We ran MACE-MPA-0 (machine-learned potential) on Ga4Pt2ZrHf [Amm2] (at 12 GPa) (remark: without LO-TO splitting) and found that its highest zone-center phonon frequency is 266 cm-1.
We ran MACE-MPA-0 (machine-learned potential) on Mo3TiSi2C6 [P3m1] (+0.75% uniaxial strain along [0001]) (remark: without LO-TO splitting) and found that its highest zone-center phonon frequency is 651 cm-1.
When RbHI2 [C2/c] is calculated with r²SCAN+rVV10, the volume is 40.5 Å³/atom.
When Ga2ScLa [P4/mmm] is calculated with hybrid DFT (HSE06), the calculated band gap is 0.00 eV.
When Pb4SeTe3 [Cmmm] is calculated with hybrid DFT (HSE06), the calculated band gap is 0.74 eV.
We ran DFT (PBEsol) on InScMgS4 [Imma] and found that its bulk modulus is 75 GPa.
When VCu2KO4 [I-42m] is calculated with r²SCAN0, the volume is 12.8 Å³/atom.
We ran DFT (r2SCAN) on w-boron nitride and found that its volume is 5.9 Å³/atom. Measurements on BN (F-43m) find a volume of 5.91 Å³/atom (diffraction).
We ran WC on Cs2RbTeH [P4/mmm] and found that its calculated band gap is 1.96 eV.
We ran PET-OMat-S (machine-learned potential) on AlIrRuHf [F-43m] and found that its lowest optical phonon at the zone centre (negative if imaginary) is 165.5 cm⁻¹.
We ran PBEsol+SOC on PbLi4Sb2 [R-3m] and found that its volume is 22.2 Å³/atom.
When YAsO3 [R3m] is calculated with DFT (r2SCAN), the lowest optical phonon at the zone centre (negative if imaginary) is 145.4 cm⁻¹, the mean electronic relative permittivity is 3.227, the long-wavelength refractive index (mean over directions) is 1.796 and the birefringence (extraordinary less ordinary index) is -0.080.
We ran hybrid DFT (HSE06) on Mg4CuIr [P4/mmm] and found that its bulk modulus is 52 GPa.
We ran hybrid DFT (HSE06) on Sc3Ir2Ag [Cmmm] (remark: doubtful: it includes the strain energy of another functional's geometry) and found that its formation energy is -0.90 eV/atom.
When cubic perovskite MoBaO3 (-1% uniaxial strain along [111]) is calculated with DFT (PBEsol), the density of states within about 0.2 eV of the Fermi level is 0.363 states/eV per atom, the energy relative to the unstrained cell is 0.996 meV/atom and the uniaxial stress, positive in tension is -2.327 GPa.
We ran SevenNet-l3i5 (machine-learned potential) on CaSb2S3O [Cm] (remark: without LO-TO splitting) and found that its highest zone-center phonon frequency is 543 cm-1.
We ran DFT (PBEsol) on AuCuBa2O4 [P4/mmm] (-2% biaxial strain in the (100) plane) and found that its density of states within about 0.2 eV of the Fermi level is 0.645 states/eV per atom, its spin polarisation near the Fermi level is -20.83 %, its largest spin moment on one atom is 0.120 μB, its energy relative to the unstrained cell is 6.196 meV/atom and its mean in-plane stress, positive in tension is -3.047 GPa.
We ran DFT (PBEsol) on Ru4NbTi3 [Pmmm] and found that its bulk modulus is 240 GPa.
When beryllia [I4/m] is calculated with MACE-MPA-0 (machine-learned potential), the volume is 8.1 Å³/atom. Experimentally, BeO (P63mc) has a volume of 6.90 Å³/atom (diffraction).
When InPS3 [C2/m] is calculated with PET-OMAD-S+D3(BJ) (machine-learned potential), the volume is 19.7 Å³/atom.
When Ag2GeTe2O [Cmc21] is calculated with DFT-LDA (remark: doubtful: the gap is so narrow that the bands may be crossed or inverted), the calculated band gap is 0.02 eV.
We ran SCAN on In4N2PBi [P3m1] (remark: doubtful: it includes the strain energy of another functional's geometry) and found that its formation energy is 0.09 eV/atom.
When TiZrGe2Si2 [F222] is calculated with DFT (r2SCAN), the formation energy is -0.45 eV/atom.
When CuTiHf [P4/mmm] is calculated with DFT (r2SCAN), the formation energy is -0.12 eV/atom.